First-principles data

CsKPb2O3 (space group C2) was studied in r²SCAN, where its calculated direct band gap equals 2.145 eV.

Within SOGGA, Ba3MgO (space group Pm-3m) ((001) plane strained biaxially by +2%) is found to have a DOS within ~0.2 eV of E_F of 0.960 states/eV per atom, an E_strain of 1.877 meV/atom and a mean in-plane stress σ_∥ (positive = tensile) of 0.526 GPa.

Within PET-OMat-S (machine-learned potential), VAl (space group Cmmm) is found to have a mean atomic volume of 14.3 Å3/atom.

InAlBSb3 (space group P3m1) was studied in PBEsol, where its DOS within ~0.2 eV of E_F equals 0.113 states/eV per atom, its Hill-averaged shear modulus G_H equals 27.43 GPa, its Young's modulus (Voigt–Reuss–Hill average) equals 70.74 GPa, its elastic modulus C11 equals 86.51 GPa, its elastic modulus C12 equals 35.88 GPa and its elastic modulus C13 equals 33.63 GPa.

Within MS-B86bl, TiSi3C4 (space group P3m1) is found to have a hole conductivity effective mass (directional harmonic mean) of 0.707 m0.

Within PBEsol, RbTaO3 (space group Cmmm) is found to have a B_0 of 145 GPa.

FeCo2Ga (space group Fm-3m) ((001) plane strained biaxially by +2.4%) was studied in r2SCAN+SOC, where its magnetic moment equals 1.31 μB per atom. When unstrained FeCo2Ga (Fm-3m) is measured, the saturation moment per atom is 1.26 μB.

Within DD-r2SCANH, BeCdZnS3 (space group Cm) is found to have a calculated direct band gap of 3.872 eV.